Computed values

Crystal  Space group  Theory  Result  lab value
Cd5Ti3B4  P-6m2, No. 187  DFT (r2SCAN)  ΔHf -0.6 eV/atom  -
YbB2  P6/mmm  DFT (r2SCAN)  ΔHf -0.5 eV/atom  -
Pt3CdO6  Cmmm, No. 65  DFT (r2SCAN)  net magnetization 0.0 μB/atom  -
RuNiLiO4  Imma, No. 74  r2SCAN+U  net magnetization 0.1 μB/atom  -
NiSb2O6  P4_2/mnm, No. 136  PBEsol+DMFT at 600 K, paramagnetic  largest DMFT instantaneous on-site magnetic moment (z component) 1.91 Bohr magnetons; maximum persistent local magnetic moment along one axis in the paramagnetic state (DMFT) 1.9 Bohr magnetons; paramagnetic DFT+DMFT gap 2.2 eV  NiSb2O6 (tetragonal trirutile, P42/mnm): band gap 3.2 eV (powder, nanostructure, UV-vis absorption)
P8S19  R3, No. 146  r2SCAN+D4  mass per unit volume 1.99 g/cm3; formation energy with respect to competing phases 9 meV per atom  -
YHgF3  Pm-3m  DFT (PBE)  mass per unit volume 6.34 g/cm3; formation energy with respect to competing phases 158 meV per atom; crystal binding energy relative to isolated atoms 4.70 eV/atom  -
VTa4C5  C2/m, No. 12  r2SCAN+rVV10  mass per unit volume 12.89 g/cm3; formation energy with respect to competing phases 20 meV per atom; crystal binding energy relative to isolated atoms 8.37 eV/atom; DOS at the Fermi level 0.31 per eV per atom  -